Simulation summary

compound  space group  method  remark  result  experiment
pyrite-type rhodium diselenide  Pa-3  AM05  -  E$_{form}$ -0.4 eV atom⁻¹  -
LiCaAlF6  P-31c  optB86b-vdW  -  bulk elastic modulus 71 GPa  -
A15 Cr$_{3}$Ga  Pm-3n  MACE-MPA-0 (a learned potential that was trained on PBE), at its own relaxed structure and not DFT's  -  atomic volume 12 Å^3/atom  volume = 12.58 Å³/atom (diffraction)
full-Heusler Ru$_{2}$MnSi  -  GGA-PBEsol  -  atomic volume 12 Å^3/atom  -
zinc bromide (ZnBr$_{2}$)  I4$_{1}$/acd  GGA-PBE  it relaxed far from the starting structure  atomic volume 37 Å^3/atom  volume = 29.42 Å³/atom (diffraction)
strontiofluorite (strontium fluoride)  -  r2SCAN0  without LO-TO splitting  top zone-centre optical mode 293 cm-1  highest zone-centre phonon = 383 cm⁻¹ (fluorite, 300 K)
siderite (iron carbonate)  -  r2SCAN+D3, with HSE06's ε∞  D3 may have made this false  static k value 8  static permittivity = 7 (siderite, mineral, radio to microwave frequency)
KCN  Pmmn  r2SCAN+rVV10  in the model cell's axes, which needn't be the real crystal's  C$_{11}$ 29.6 GPa; C$_{12}$ 3.3 GPa; C$_{13}$ 23.4 GPa; C$_{33}$ 43.6 GPa; C$_{44}$ 3.4 GPa; C$_{66}$ 4.1 GPa  -